r2SCAN+rVV10 run on Nb1 Ti2 [Fd-3m] finished: volume = 17.5 Å3/atom
BEEF-vdW run on Al1 As3 Ga2 [I-4m2], under 0.5 GPa finished: volume = 23.8 Å3/atom
r2SCAN meta-GGA run on Pb6 S2 Se1 Te3 [C2/m] finished: volume = 31.0 Å3/atom
DFT (PBEsol) run on ordered Cs0.5Rb1.5PdH4 [P-4] finished: volume = 21.2 Å3/atom
DFT (PBEsol) run on Co6 Nb1 Ti1 [P4/mmm] finished: volume = 11.5 Å3/atom
PET-MAD-S 1.6 (machine-learned potential) run on Ca1 H4 Na1 Rb1 [I4mm] finished: volume = 19.0 Å3/atom
r2SCAN meta-GGA run on AlB2-type MgB2 [P6/mmm] finished: volume = 9.5 Å3/atom [measured: volume 9.68 Å³/atom (diffraction)]
GFN1-xTB (tight binding) run on ordered Sn0.875Ge0.125 [I-42m] (remark: doubtful) finished: volume = 21.4 Å3/atom
optPBE-vdW run on Cu1 Sn1 [P21/m] finished: volume = 19.3 Å3/atom [measured: Cu1 Sn1 (P63/mmc): volume 19.33 Å³/atom (diffraction)]
SevenNet-l3i5 (machine-learned potential) run on Na2 Te5 [C2/m] finished: volume = 33.6 Å3/atom
r2SCAN meta-GGA run on Cd1 Pb3 Se1 Te3 [R3m] finished: volume = 31.7 Å3/atom
DFT (PBEsol) run on Ir1 Pt1 Rh2 [P2/m] finished: volume = 14.0 Å3/atom
PBEsol+D3(BJ) run on chalcopyrite AgAlS2 [I-42d], (001) biaxial strain, ε = -1.2% finished: volume = 20.2 Å3/atom [measured: unstrained AgAlS2 (I-42d): volume 20.80 Å³/atom (diffraction)]
r2SCAN meta-GGA run on Ca2 Mg1 Se3 [Immm] finished: volume = 24.3 Å3/atom
HSE06 hybrid DFT run on Al1 Mo1 [Cmcm] finished: volume = 15.0 Å3/atom
HSE06 hybrid DFT run on Pd1 Te1 Y2 [R-3m] finished: volume = 27.0 Å3/atom
r2SCAN+D3(BJ) run on monoclinic GaTe, +3% axial strain in the [010] direction finished: volume = 30.8 Å3/atom [measured: unstrained GaTe (C2/m): volume 29.94 Å³/atom (diffraction)]
r2SCAN meta-GGA run on ordered Ba0.5Ca0.5S [R-3m], (0001) biaxial strain, ε = -0.8% finished: volume = 27.6 Å3/atom
GFN1-xTB (tight binding) run on ordered Si0.5Ge0.3Sn0.2 [R3m] finished: volume = 24.6 Å3/atom
r2SCAN meta-GGA run on Pt2P3N [P21] finished: volume = 14.2 Å3/atom
GFN1-xTB (tight binding) run on rutile TiO2 [P42/mnm] finished: volume = 9.3 Å3/atom [measured: volume 10.38 Å³/atom (diffraction)]
r2SCAN+rVV10 run on La2 O6 Sr1 Ti1 [R-3] finished: volume = 14.5 Å3/atom
rMS-RPBEl run on Cl2 I1 Rb1 [P63/mmc] finished: volume = 54.6 Å3/atom
DFT (PBEsol) run on Ca2 Pt1 Se1 [R-3m] finished: volume = 24.6 Å3/atom